Simulation summary

At the r2SCAN meta-GGA level, Li2GaAlO4 (I-4) shows a ΔE_f of -2.62 eV per atom. At the GGA-PBEsol level, ZnMoN2 (P63/mmc) shows a K_0 of 276 GPa. According to GGA-PBEsol, Fe2CuAl3 (P4/mmm) (uniaxial [110] strain of +1.5%, laterally clamped) has a mean nearest-neighbour distance of 2.453 angstrom, a shortest Al–neighbor distance in the first coordination shell of 2.415 angstrom and a longest Al bond length in the first coordination shell of 3.074 angstrom. At the r2SCAN meta-GGA level, SrCaAgBi (F-43m) shows a lowest optical phonon frequency at Γ (imaginary shown as negative) of 56.12 cm^-1. At the r²SCAN+D3(BJ)-ATM level, barium cuprate (Cmmm) shows a theoretical VBM–CBM gap of 0.00 eV. According to r2SCAN meta-GGA, CaZn2Si2 (I4/mmm) has a unit-cell edge length a of 4.200 angstrom, a c lattice constant of 10.14 angstrom, a volumetric mass density of 4.216 g/cm3, a mean nearest-neighbour distance of 2.577 angstrom and a Si–neighbour distance averaged over the 5 closest atoms of 2.471 angstrom. In the lab, it shows a = 4.173, c = 10.576 Å (single crystal, single-crystal X-ray diffraction). According to GGA-PBEsol, MgCdZnO3 (Imm2) has a ΔE_f of -1.69 eV per atom. According to rev-vdW-DF2, Sn3Ge3Pb2 (R3m) has a ΔE_f of 0.15 eV per atom. According to HSE06 hybrid DFT, FeIrRhGe (F-43m) has a ΔE_f of -0.41 eV per atom. At the GLLB-SC level, CdHgZnSe3 (Pmm2) (on the lattice of CdHgZnS3) shows a theoretical VBM–CBM gap of 1.06 eV. At the GLLB-SC level, CaMgTe2 (R-3m) ((0001) in-plane biaxial strain of -3.6%) shows a theoretical VBM–CBM gap of 2.82 eV. At the GGA-PBEsol level, YTiRuAg (P4mm) shows a ΔE_f of -0.32 eV per atom.